| Compound | Symmetry | Case | Theory | Remark | Cell volume per atom [Å3/atom] | measured |
|---|---|---|---|---|---|---|
| Bi4O7 | P-1 | -3% biaxial strain in the (100) plane | PBEsol | - | 15 | unstrained Bi4O7 (P-1): volume 15.47 Å³/atom (diffraction) |
| Hf<sub>4</sub>N<sub>4</sub>OS | #65 | - | LDA | - | 18 | - |
| CaCu<sub>4</sub>Pt | #187 | - | SCAN | - | 15 | - |
| CS14 | R-3m | at 3 GPa | HSE06+D3 | - | 22 | CS14 (R-3m) at ambient pressure: volume 25.30 Å³/atom (diffraction) |
| CTe | #198 | - | rVV10 | - | 21 | - |
| AuLa<sub>2</sub>Pt | #38 | - | PET-MAD-S 1.6 (machine-learned potential) | - | 26 | - |
| O<sub>6</sub>OsRuSr | #149 | - | r²SCAN | - | 14 | - |
| NiTa | #123 | - | PBEsol | - | 14 | - |
| ordered Mg<sub>0.5</sub>Hg<sub>0.5</sub>Te | #31 | under 1 GPa pressure | r2SCAN+SOC | - | 34 | - |
| NbAu3 | P4/nmm | - | r2SCAN-L | - | 18 | - |
| ordered Cd<sub>0.75</sub>Hg<sub>0.25</sub>S<sub>0.25</sub>Se<sub>0.5</sub>Te<sub>0.25</sub> | #8 | - | Stillinger-Weber (force field) | - | 28 | - |
| GeLi<sub>2</sub>S<sub>4</sub>Sr | #121 | - | r²SCAN | - | 21 | volume 20.73 Å³/atom (293 K, diffraction) |
| CuPt | #51 | - | r²SCAN | - | 13 | - |
| IrO2 | P42/mnm | - | PET-OMAD-S (machine-learned potential) | - | 11 | volume 10.68 Å³/atom (diffraction) |
| ordered Sr<sub>1.5</sub>Ca<sub>0.5</sub>Rh<sub>3</sub>Mg | #160 | - | r²SCAN | - | 20 | - |
| Al<sub>3</sub>Hf<sub>2</sub>N<sub>4</sub>Y | #8 | - | r2SCAN+D3(BJ) | - | 13 | - |
| AlGeRe | #129 | - | PET-OMAD-S (machine-learned potential) | - | 14 | - |
| NiRhTi<sub>6</sub> | #200 | - | MACE-MPA-0 (machine-learned potential) | - | 15 | - |
| ordered Cd<sub>0.25</sub>Zn<sub>0.75</sub>WO<sub>4</sub> | #3 | +2% (100) biaxial strain | PBEsol | - | 12 | - |
| Fe<sub>3</sub>Ga | #71 | uniaxial strain ∥ [010]: +2% | PBEsol | - | 12 | unstrained Fe3Ga (Pm-3m): volume 12.45 Å³/atom (diffraction) |
| Ca3Ga2O6 | I4/mmm | at 6 GPa | LDA | - | 11 | - |
| AgAlS<sub>4</sub>Si | #82 | - | LDA | - | 20 | - |
| MgMoN2 | P63/mmc | -0.8% uniaxial strain along [11-20] | PET-OMat-S+D3(BJ) (machine-learned potential) | - | 9 | unstrained MgMoN2 (P63/mmc): volume 9.68 Å³/atom (298 K, diffraction) |
| Ti3WAl4 | C2/m | - | PET-OMAD-S (machine-learned potential) | - | 15 | - |
| N<sub>2</sub>SeTh<sub>2</sub> | #164 | uniaxial strain ∥ [1-100]: +2% | LAK | - | 21 | - |
| Ge<sub>5</sub>Sn | #156 | under 1.5 GPa pressure | MS-B86bl | - | 25 | - |
| Ga<sub>5</sub>InSb<sub>6</sub> | #157 | - | SCAN+rVV10 | - | 29 | - |
| CoIr<sub>4</sub>Ni | #123 | - | PBEsol | - | 13 | - |
| Al<sub>2</sub>IrTi<sub>2</sub> | #2 | - | SevenNet-l3i5 (machine-learned potential) | doubtful: it relaxed to a cell whose proportions differ from the given one's by over 8% | 15 | - |
| AuCu<sub>2</sub>PSe<sub>4</sub> | #121 | - | vdW-DF-cx | - | 22 | - |
| ordered Hg<sub>0.2</sub>Cd<sub>0.8</sub>S<sub>0.4</sub>Te<sub>0.6</sub> | #160 | - | MACE-MPA-0 (machine-learned potential) | - | 32 | - |
| NbMo | Imma | - | PET-OMAD-S (machine-learned potential) | - | 16 | - |